DFT results

- InN₄Y₃ in Pm3̄m, #221, on the lattice of Sc3InN4: LDA calculated band gap Eg 0.3 eV
- MgO₆Zn₅ in P3m1, #156, +1% biaxial strain in the (0001) plane: rigid-ion Morse (force field) cell volume per atom 12 Å³ per atom
- FeNaO₆Sc₂ in R3̄, #148: LDA (remark: doubtful) average electron effective mass 2.67 m₀
- hexagonal Gd₂O₃, +1% biaxial strain in the (0001) plane: GGA-PBEsol cell volume per atom 14 Å³ per atom; vs lab value: unstrained Gd2O3 (Ia-3): volume = 15.80 Å³/atom (293 K, diffraction)